Simulation summary

We ran revPBE on wurtzite AlN (P63mc) (+1.6% biaxial strain in the (10-10) plane, other dimensions held) and found that its calculated E<sub>gap</sub> is 4.0 eV. In experiments on unstrained AlN (2H, P63mc), the band gap is 6.2 eV (direct).
We ran RPBE on Ca2TiSiO6 (P4/mmm) (+0.5% uniaxial strain along [110]) and found that its calculated E<sub>gap</sub> is 1.9 eV.
When BN (P-6m2) (+1.5% shear strain between [1-100] and [0001]) is calculated with HSE03, the calculated E<sub>gap</sub> is 5.4 eV. Measurements on unstrained BN (P-6m2) find an optical gap of 6.04 eV (deep-UV cryogenic micro-photoluminescence of the exciton).
When orthorhombic YScGaN<sub>3</sub> (Imm2) is calculated with PBEsol0, the calculated E<sub>gap</sub> is 2.6 eV.
We ran PBE on tetragonal ordered PbZr<sub>0.5</sub>Ti<sub>0.5</sub>O<sub>3</sub> (P4mm) and found that its calculated E<sub>gap</sub> is 2.5 eV.
We ran HSE06@PBE on tetragonal ordered SrCl<sub>0.4</sub>Br<sub>1.6</sub> (P4/n) and found that its calculated E<sub>gap</sub> is 5.8 eV.
We ran PBEsol on orthorhombic MgZr<sub>2</sub>O<sub>5</sub> (Cmcm) (-1.5% biaxial strain in the (001) plane) and found that its calculated E<sub>gap</sub> is 4.4 eV.
We ran revPBE on Ba2ZnAsBi (Ima2) and found that its calculated E<sub>gap</sub> is 0.4 eV.
When NaCl-type calcium monoselenide is calculated with GW (G0W0@PBE), the calculated E<sub>gap</sub> is 3.8 eV. As measured, it has a band gap of 3.85 eV (NaCl structure, 2 K, indirect, X-Gamma).
We ran HSEsol on tetragonal ordered In<sub>0.25</sub>Ga<sub>0.25</sub>Sc<sub>0.5</sub>N (P-42m) and found that its calculated E<sub>gap</sub> is 2.6 eV.
We ran PBE+D3 on orthorhombic Ca<sub>2</sub>In<sub>2</sub>O<sub>5</sub> (Ima2) and found that its calculated E<sub>gap</sub> is 1.0 eV.
We ran HSE06 on orthorhombic InAl<sub>2</sub>As<sub>2</sub>Sb (Imm2) (-3% uniaxial strain along [001], other dimensions held) and found that its calculated E<sub>gap</sub> is 1.2 eV.
When hexagonal Pd<sub>2</sub>Ge (P6<sub>3</sub>/mmc) (at 5 GPa) is calculated with PBEsol, the calculated E<sub>gap</sub> is 0.0 eV.
We ran PBE on monoclinic ordered Sc<sub>0.25</sub>In<sub>0.5</sub>Ga<sub>0.25</sub>N (Cm) (on the lattice of AlIn2GaN4) and found that its calculated E<sub>gap</sub> is 1.0 eV.
We ran HSE06@PBE on rhombohedral BiAlO3 (R3c) (-0.75% biaxial strain in the (0001) plane) and found that its calculated E<sub>gap</sub> is 4.1 eV.
We ran PBEsol on trigonal zinc germanium dinitride (ZnGeN<sub>2</sub>) (P3m1) (+2.4% biaxial strain in the (10-10) plane) (remark: doubtful: the gap is so narrow that the bands may be crossed or inverted) and found that its calculated E<sub>gap</sub> is 0.0 eV. Experimentally, unstrained ZnGeN2 (orthorhombic, Pna21) has a band gap of 3.3 eV.
We ran HSE06@PBE on trigonal ordered Mg<sub>0.1</sub>Cd<sub>0.1</sub>Zn<sub>0.8</sub>Se (P3m1) and found that its calculated E<sub>gap</sub> is 1.9 eV.
We ran PBEsol on Rb2KVF6 (Fm-3m) (-3.6% uniaxial strain along [111], other dimensions held) and found that its calculated E<sub>gap</sub> is 0.0 eV.
When tetragonal Sr<sub>2</sub>ZrRuO<sub>6</sub> (I4/m) (-4.5% biaxial strain in the (001) plane) is calculated with HSE06 (remark: doubtful: the run may have ended in a false, metastable or unconverged electronic or spin state), the calculated E<sub>gap</sub> is 0.0 eV.
When trigonal ordered MoS<sub>0.5</sub>SeTe<sub>0.5</sub> (P3m1) (-2.25% uniaxial strain along [0001], other dimensions held) is calculated with PBEsol, the calculated E<sub>gap</sub> is 0.3 eV.
We ran GLLB-SC on MgZnO2 (R3m) (-0.8% biaxial strain in the (0001) plane) and found that its calculated E<sub>gap</sub> is 3.8 eV. Experiment gives MgZnO2 (alloy, P63mc) a band gap of 4.5 eV (film).
When ZrWTaC3 (P3m1) is calculated with r²SCAN, the calculated E<sub>gap</sub> is 0.0 eV.
We ran AM05 on TiNbO4 (Cmmm) and found that its calculated E<sub>gap</sub> is 0.0 eV.
We ran HSE06@PBE on a 2D sheet of molybdenum(III) chloride (MoCl<sub>3</sub>) (remark: not the ground state) and found that its calculated E<sub>gap</sub> is 1.6 eV.
When orthorhombic TaVN<sub>2</sub> (Amm2) is calculated with vdW-DF-cx, the calculated E<sub>gap</sub> is 0.0 eV.
We ran PBEsol on LaRh3 (R-3m) (+2% uniaxial strain along [11-20]) and found that its calculated E<sub>gap</sub> is 0.0 eV. Experiment gives unstrained LaRh3 (phase not stated) a band gap of 0 eV (a metal, no gap).
When orthorhombic hafnium orthosilicate (HfSiO<sub>4</sub>) (Ima2) (+1% uniaxial strain along [100], other dimensions held) is calculated with PBE, the calculated E<sub>gap</sub> is 4.5 eV. In the lab, unstrained HfSiO4 (amorphous) shows a band gap of 6.0 eV.
We ran HSE06@PBE on beta-gallium(II) selenide and found that its calculated E<sub>gap</sub> is 1.5 eV. In experiments on it, the band gap is 2.09 eV (hexagonal).
When orthorhombic IrCuAl<sub>2</sub> (Cmme) (+2.4% biaxial strain in the (010) plane) is calculated with PBEsol, the calculated E<sub>gap</sub> is 0.0 eV.
When trigonal ordered GaAs<sub>0.5</sub>Sb<sub>0.5</sub> (P3m1) (+3% biaxial strain in the (0001) plane) is calculated with PBE, the calculated E<sub>gap</sub> is 0.0 eV. Experiment gives unstrained GaAs0.5Sb0.5 (alloy, F-43m) a band gap of 0.81 eV.
We ran PBEsol0 on orthorhombic HfSnO<sub>4</sub> (Pmma) (-1.5% biaxial strain in the (100) plane) and found that its calculated E<sub>gap</sub> is 5.5 eV.
When wurtzite CdTe (P63mc) is calculated with r²SCAN, the calculated E<sub>gap</sub> is 1.2 eV. Experiment gives CdTe (P63mc) a band gap of 1.47 eV (film, UV-Vis absorption).